Q: What does PBE give for GaIn2P2Sb in I4mm, #107?
A: The lattice constant a is 4.054 Å, the unit-cell parameter c is 16.70 Å, the density is 5.845 g cm⁻³ and the mean NN distance is 2.653 Å.

Task: estimate the MS2 result for a sheet of I.
Answer: electron work function 5.2 eV

Q: What does SevenNet-0 (machine-learned potential) give for AlGaAg2O4 in Pc, #7?
A: The E_form is -1.6 eV atom⁻¹.

Q: What does r2SCAN give for Ti in R-3m, #166?
A: The density of electronic states g(E) within roughly 0.4 eV on either side of the Fermi level is 1.164 states/eV per atom.

Q: What does PBE give for YGaP2 in P3m1, #156?
A: The average electron effective mass is 0.10 m₀.

Measurements on SiC (51-layer polytype, R3m) find a volume of 10.34 Å³/atom (diffraction).
Task: estimate the PBEsol result for rock-salt SiC.
Answer: volume 8 Å^3/atom

Q: What does revPBE give for TiC in Fm-3m, #225 (constrained to the VC lattice)?
A: The N(EF) is 0.140 states/eV per atom.

Q: What does HSEsol give for In3PAs2 in P3m1, #156 (17% unlike-species pairs, P3m1 ordering) (remark: doubtful: it includes the strain energy of another functional's geometry)?
A: The ΔE vs. P63mc order is -0.096 meV/atom.

Q: What does PBEsol+U give for Mn2SrBaO6 in P-6m2, #187 (ferromagnetic)?
A: The maximum local spin moment is 2.958 μB.

Task: estimate the PBE result for NbHf3O8 in P-4m2, #115.
Answer: density 9.311 g cm⁻³, mean NN distance 2.062 Å, lattice constant a 3.596 Å, unit-cell parameter c 10.43 Å and ⟨d⟩ from the Nb site to its 4 NNs 2.045 Å

Task: estimate the HSE06@PBE result for GeHf5N8 in F-43m, #216.
Answer: calculated E_gap 1.9 eV

Measurements on GdB6 (Pm-3m) find a volume of 9.93 Å³/atom (diffraction).
Q: What does PBEsol give for GdB6 in Pm-3m, #221?
A: The volume is 10 Å^3/atom.